Ti2SnN [P63/mmc] by DFT-r2SCAN → volume 14 Å³/atom
orthorhombic Li2Si2O5 [Ccc2] by r2SCAN+rVV10 → volume 11 Å³/atom; vs lab value: volume 11.23 Å³/atom (293 K, diffraction)
NaNO2 [P21/c] by DFT-r2SCAN → volume 13 Å³/atom; vs lab value: NaNO2 (Imm2): volume 13.00 Å³/atom (30 K, diffraction)
tetragonal BaRu2SiAs [I4mm] by DFT-r2SCAN → volume 21 Å³/atom
hexagonal BN [P-6m2] by HSE06+D3 → volume 9 Å³/atom; vs lab value: BN (F-43m): volume 5.91 Å³/atom (diffraction)
SmRuSi [P4/nmm] by DFT-r2SCAN → volume 20 Å³/atom; vs lab value: volume 19.50 Å³/atom (diffraction)
LaRh [Fm-3m] by DFT-PBE → volume 25 Å³/atom
cubic Mg4B6O13 [I-43m] by DFT-r2SCAN → volume 9 Å³/atom
rhombohedral Cs4Bi5Te10 [R-3m] by DFT-r2SCAN → volume 40 Å³/atom
monoclinic RbSiHSe [P21/m] by r2SCAN+rVV10 → volume 25 Å³/atom
tetragonal TbNiBN [P4/nmm] by DFT-r2SCAN → volume 11 Å³/atom
rhombohedral RbScO2 [R-3m] by DFT-r2SCAN → volume 15 Å³/atom; vs lab value: RbScO2 (P63/mmc): volume 14.63 Å³/atom (diffraction)
tetragonal BaAuSn3 [I4mm] by DFT-PBE → volume 29 Å³/atom; vs lab value: volume 27.75 Å³/atom (293 K, diffraction)
spinel NiMn3O8 [P4332] by r2SCAN+U → volume 11 Å³/atom
tetragonal Be5CN2 [I-4m2] by DFT-r2SCAN → volume 7 Å³/atom
tetragonal CsCo2P2 [I4/mmm] by r2SCAN+rVV10 → volume 19 Å³/atom
orthorhombic YO(NO3) [Pcca] by r2SCAN+rVV10 → volume 11 Å³/atom
tetragonal NdNiSi [I41md] by DFT-r2SCAN → volume 19 Å³/atom
Ca2Sb [I4/mmm] by DFT-PBE → volume 32 Å³/atom; vs lab value: Ca2Sb (I4mm): volume 30.04 Å³/atom (diffraction)
Be2PoTe [I-42d] by r2SCAN+rVV10 → volume 24 Å³/atom
orthorhombic Li2ZnS2 [Fdd2] by DFT-r2SCAN → volume 18 Å³/atom
CsScW2O8 [P-3m1] by DFT-r2SCAN → volume 20 Å³/atom
orthorhombic PbGeS2 [Pmc21] by rev-vdW-DF2 → volume 24 Å³/atom
trigonal Pt2GeTe [P3m1] by DFT-r2SCAN → volume 22 Å³/atom
rhombohedral La2TeI2 [R-3m] by rev-vdW-DF2 → volume 38 Å³/atom
rhombohedral WS2 by r2SCAN+rVV10 → volume 18 Å³/atom; vs lab value: volume 17.74 Å³/atom (diffraction)
hexagonal CsAc2Ag5Au [P-6m2] by DFT-r2SCAN → volume 30 Å³/atom
monoclinic CaThSc2Si2 [P21/m] by DFT-r2SCAN → volume 24 Å³/atom
tetragonal TaSiAs [P4/nmm] by r2SCAN+rVV10 → volume 16 Å³/atom; vs lab value: volume 16.03 Å³/atom (diffraction)
hexagonal ReNi2P3 [P-6m2] by DFT-r2SCAN → volume 13 Å³/atom
GdThCN [P4/mmm] by DFT-r2SCAN → volume 17 Å³/atom
NaBa2Pt [P3m1] by r2SCAN+rVV10 → volume 47 Å³/atom